DFT results

| Formula | Space group | System | Method | Remark | Result | experiment |
|---|---|---|---|---|---|---|
| rock salt ZrN | Fm-3m, #225 | - | revPBE | - | average DOS within approximately ±0.2 eV of the Fermi level 0.328 states/eV per atom; average Fermi velocity 10.31 10⁵ m/s | - |
| MoTiN$_{2}$ | P6$_{3}$/mmc, #194 | - | PET-OMat-S (machine-learned potential) | without LO-TO splitting | highest optical phonon frequency at Γ 604 cm⁻¹ | - |
| zinc blende AlAs | - | (110) in-plane biaxial strain of -1.6% | GFN1-xTB (tight binding) | - | strain energy 4.104 meV atom⁻¹; mean biaxial stress (tension positive) -1.888 GPa | - |
| antiperovskite InNi$_{3}$N | - | - | PBEsol | - | electron-phonon coupling constant λ 0.323; conduction-electron mean free path at room temperature 8.660 nm | - |
| Ni$_{2}$Ca | Fd-3m, #227 | at the lattice parameters of CaPd$_{2}$ | revPBE | - | magnetic moment 0.15 μ_B/atom | - |
| hexagonal close-packed Ru | - | at 6 GPa | PBEsol | without LO-TO splitting | highest optical phonon frequency at Γ 279 cm⁻¹ | - |
| PbFBr | P4/nmm, #129 | at the lattice parameters of PbFCl | PBEsol | - | average nearest-neighbour interatomic distance 2.689 Å; average distance from the Br site to its 13 nearest neighbors 3.288 Å | - |
| W$_{2}$TaN$_{3}$ | P-62m, #189 | - | LDA | doubtful | average DOS within approximately ±0.2 eV of the Fermi level 0.459 states/eV per atom | - |
| GaCaSiH | P3m1, #156 | (0001) in-plane biaxial strain of -1.5% | r2SCAN | - | cell volume per atom 16.7 Å³/atom | unstrained GaCaSiH (P3m1): volume 17.26 Å³/atom (diffraction) |
| tetragonal TiH$_{2}$ | - | - | LDA | - | average DOS within approximately ±0.2 eV of the Fermi level 0.372 states/eV per atom; isotropic shear modulus μ (Hill approximation) 27.21 GPa; Young's modulus (Voigt–Reuss–Hill average) 77.25 GPa; second-order elastic constant C$_{11}$ 250.6 GPa; second-order elastic constant C$_{12}$ 117.2 GPa; second-order elastic constant C$_{13}$ 134.8 GPa | - |
| Pd | Fm-3m | -1.2% uniaxial strain along [001] | PBE | - | cell volume per atom 15.4 Å³/atom | unstrained Pd (Fm-3m): volume 14.75 Å³/atom (diffraction) |
| GaScN$_{2}$ | P3m1, #156 | +3% biaxial (0001) strain at constant perpendicular cell length | PBEsol | - | strain energy 25.08 meV atom⁻¹; mean biaxial stress (tension positive) 9.968 GPa | - |